First-principles data

When trigonal In2Al4N5As (P3m1) (at the lattice parameters of Ga2Al4N5As) is calculated with r2SCAN meta-GGA, the mean distance to the nearest neighbour is 1.903 Å and the mean distance from the In site to its first shell of neighbours is 2.063 Å.
We ran WC on rhombohedral Cd4PbS5 (R3m) (remark: doubtful: it includes the strain energy of another functional's geometry) and found that its formation energy is -0.56 eV per atom.
We ran DFT (PBEsol) on trigonal Pd2Ni (P-3m1) and found that its elastic constant C12 is 155.3 GPa, its elastic constant C13 is 136.3 GPa, its elastic constant C33 is 347.0 GPa, its elastic constant C44 is 73.86 GPa, its largest spin moment on one atom is 0.885 μB and its Poisson's ratio (Hill average) is 0.332.
When tetragonal Re4Fe2PtNi3 (P4mm) is calculated with MACE-MPA-0 (machine-learned potential), the volume is 13.1 Å³ per atom.
We ran r2SCAN meta-GGA on orthorhombic Nb3W6Ta2Mo (Immm) (under 3 GPa) and found that its volume is 16.4 Å³ per atom.
We ran PBEsol+D3(BJ) on monoclinic GeH3BCl5NSi (P21/m) (under 3 GPa) and found that its computed smallest direct gap is 4.750 eV.
We ran DFT (PBEsol) on MnRhP (P-62m) and found that its bulk modulus is 209 GPa. Measurements on MnRhP (P-62m) find a bulk modulus of 213.5 GPa (high-pressure X-ray diffraction).
When trigonal RuCoCu2Al6 (P3m1) is calculated with HSE06 hybrid DFT, the density of states within about 0.2 eV of the Fermi level is 0.266 states/eV per atom, the shear modulus (Hill average) is 80.21 GPa, the Young's modulus (Hill average) is 200.1 GPa, the elastic constant C11 is 232.0 GPa, the elastic constant C12 is 86.85 GPa and the elastic constant C13 is 66.90 GPa.
We ran r2SCAN meta-GGA on Cd4Pd2GaAl (P-6m2) and found that its density of states within about 0.2 eV of the Fermi level is 0.212 states/eV per atom.
We ran G0W0+BSE on rhombohedral CaBi2GeO6 (R3) (at the lattice parameters of CaBi2NbO6) and found that its reflectance at 589 nm is 19.43 % and its refractive index at 589 nm is 2.576.
When beta-Tl is calculated with r2SCAN meta-GGA, the volume is 30.0 Å³ per atom. In experiments on it, the volume is 29.25 Å³/atom (diffraction).
We ran r2SCAN+rVV10 on Sn2TiTe2Se4 (C2/m) (-3% biaxial strain in the (001) plane) and found that its lattice constant a is 6.634 Å, its lattice constant b is 11.20 Å, its lattice constant c is 6.542 Å, its density is 5.854 g/cm³, its mean distance to the nearest neighbour is 2.647 Å and its shortest distance from Sn to its first shell of neighbours is 2.677 Å.